Computed values

| compound | space group | case | measured | method | remark | result |
|---|---|---|---|---|---|---|
| antifluorite Ca2Ge | - | - | Ca2Ge (P63mc): volume = 31.39 Å³/atom (diffraction) | DFT-r2SCAN | - | average volume per atom 31 A^3/atom |
| HgBr2 | I-42d | - | - | r2SCAN+rVV10 | - | net spin moment 0.0 μ_B/atom |
| IBrCl | P-1 | - | - | rev-vdW-DF2 | - | enthalpy of formation -0.1 eV/atom |
| SrTiCl6 | P1 | - | - | DFT-r2SCAN | - | enthalpy of formation -2.2 eV/atom |
| Ba3TbHg3Tl | P4mm | - | - | DFT-r2SCAN | 4f moments left out | net spin moment 0.0 μ_B/atom |
| NbW3 | Fm-3m | - | - | DFT-r2SCAN | - | bulk modulus 285 GPa; shear modulus G 125 GPa; elastic modulus (E) 327 GPa |
| SrMnSn | P4/nmm | - | - | r2SCAN+rVV10 | - | net spin moment 0.0 μ_B/atom |
| NaSnAs | P6_3mc | - | - | r2SCAN+rVV10 | - | frequency of the softest optical mode at the Brillouin-zone center 37 1/cm; maximum zone-center phonon frequency with LO-TO splitting 227 1/cm |
| vysotskite (PdS) | P4_2/m | - | density = 6.6 g/cm³ (B34), cohesive energy = 724 kJ/mol (heats of formation) | r2SCAN+rVV10 | - | crystallographic density Dx 6.69 g/cm^3; E_hull (compound itself excluded from the hull) -128 meV atom⁻¹; cohesive energy 4.23 eV/atom |
| CsHfF5 | Amm2 | - | - | DFT-r2SCAN | - | crystallographic density Dx 5.34 g/cm^3 |
| alpha-Ta3Ge | - | - | - | r2SCAN, from the Fermi surface | - | mean plasma energy ħω_p 1.66 eV |
| SrTl2 | P63/mmc | - | volume = 30.53 Å³/atom (diffraction) | r2SCAN+rVV10 | - | average volume per atom 31 A^3/atom |
| Na2CdSnS4 | I-42m | - | - | DFT-r2SCAN | - | net spin moment 0.0 μ_B/atom |
| ScSbS3 | Pnma | - | - | DFT-r2SCAN | - | net spin moment 0.0 μ_B/atom |
| Ti2NbO2N3 | Cmcm | - | - | DFT-PBEsol | - | crystallographic density Dx 4.67 g/cm^3 |
| Li2NiCuP2 | P-4m2 | - | - | DFT-r2SCAN | - | ω_max(Γ) without LO-TO splitting 522 1/cm; lowest optical phonon frequency 131 1/cm; root-mean-square vibrational frequency 314 1/cm |
| BiPaO4 | R-3m | - | - | DFT-r2SCAN | - | high-frequency dielectric constant ε∞ 6.19; lowest optical phonon frequency 51 1/cm; maximum zone-center phonon frequency with LO-TO splitting 592 1/cm |
| CaAl2H2 | P-3m1 | - | - | DFT-r2SCAN | - | net spin moment 0.0 μ_B/atom |
| Bi3InS6 | R3m | - | - | r2SCAN+rVV10 | - | effective mass of electrons 0.26 m_e |
| Th3Al3Si | Imm2 | - | - | DFT-r2SCAN | - | enthalpy of formation -0.5 eV/atom |
| Sr3Pb4Te7 | R3 | - | - | r2SCAN+rVV10, averaged at 300 K | - | avg. mh* 0.64 m_e |
| CaGa2As2 | R-3m | - | - | r2SCAN+rVV10 | - | hole effective mass in the heaviest direction 0.33 m_e; energy separation between the highest and second-highest valence bands at the VBM k-point 1.47 eV; minimum energy separation to the next conduction band for states near the CBM 0.40 eV; smallest separation ΔE_min to the next band for near-edge hole states 1.37 eV; average effective mass of the heavier carrier 0.23 m_e; contrast between the preferred directions of electrons and holes 6.0 |
| MnCl3 | Cc | - | - | r2SCAN+U | - | maximum local magnetic moment 3.79 Bohr magnetons; saturation magnetization 0.48 T; ferromagnetic stabilization energy relative to the lowest competing magnetic order 1 meV per magnetic atom |
| AlAsO4 | I-4 | - | AlAsO4 (P3121): density = 3.25 g/cm³ | DFT-r2SCAN | - | crystallographic density Dx 2.80 g/cm^3 |
| LuScOsPt | F-43m | pair: Os Pt | - | a learned potential, in random cells that it relaxed and DFT didn't | - | E_ord (MLIP energies, cells relaxed with the MLIP and not DFT) -8 meV atom⁻¹ |
| GaAsBr | R-3m | - | - | r2SCAN+rVV10 | - | net spin moment 0.0 μ_B/atom |
| CuSe | P-6m2 | - | - | DFT-r2SCAN | - | net spin moment 0.0 μ_B/atom |
| SrAlGe | P-6m2 | - | - | DFT-r2SCAN | - | net spin moment 0.0 μ_B/atom |
| Y2TiAl3 | R-3m | - | - | DFT-r2SCAN | - | planar-surface αs 43 %; plasmonic quality factor −ε1/ε2 at 555 nm 0.05; reflectance at 555 nm 53 %; visible light transmittance of a film 10 nm thick 25 %; ΔR between polarizations at 555 nm 2 points; ratio of the two largest principal plasma energies (smaller/larger) 1 |
| Rb2MnCl6 | Fm-3m | - | - | r2SCAN+U+rVV10 | - | smallest separation ΔE_min to the next band for near-edge hole states 0.00 eV; smallest principal effective mass of holes 1.98 m_e; hole effective mass in the heaviest direction 1.98 m_e; energy separation between the highest and second-highest valence bands at the VBM k-point 0.00 eV |
| HfIrSn4 | P4/nbm | wavelength: 633, thickness: 10 | - | DFT-PBEsol | - | minimum ħω_p over polarizations 3.09 eV; ratio of the two largest principal plasma energies (smaller/larger) 0.71; reflectance at 633 nm 51 %; plasmonic quality factor −ε1/ε2 at 633 nm 0.00; color coordinate L* 77; CIE a* 2 |
| hexagonal GeSb2Te4 | - | - | - | r2SCAN+D4 | - | electron effective mass for density of states calculations 0.94 m_e; minimum energy separation to the next conduction band for states near the CBM 0.00 eV; smallest principal value of the conduction-band effective mass tensor 0.12 m_e; heaviest principal electron mass 0.44 m_e; splitting between the lowest and next conduction bands at the conduction band minimum 0.13 eV; m*_DOS,h 0.16 m_e |